First-principles data

Task: estimate the r2SCAN meta-GGA result for Ag2KCsO4 (C2, #5).
Answer: max. Γ phonon freq. (computed cell) 594.4 cm-1 and alloy formation enthalpy from the C2/c parent compounds CsAgO2 and KAgO2 21.57 meV per atom

Task: estimate the MACE-MPA-0 (machine-learned potential) result for Zn2Mg2S3Te (Amm2, #38) (under uniaxial strain of -1.2% in the [010] direction).
Answer: average volume per atom 24.0 Å³ per atom

Q: What does SevenNet-0 (machine-learned potential) give for CdMgS2 (P4/mmm, #123)?
A: The wavenumber of the lowest-lying optical phonon at the Brillouin zone centre (negative if imaginary) is 74.04 cm-1.

Q: What does r2SCAN-L give for Ti6O (P-31m, #162) (under uniaxial strain of +3.6% in the [0001] direction)?
A: The average volume per atom is 15.6 Å³ per atom.
In the lab, unstrained Ti6O (P-31m) shows a volume of 15.43 Å³/atom (diffraction).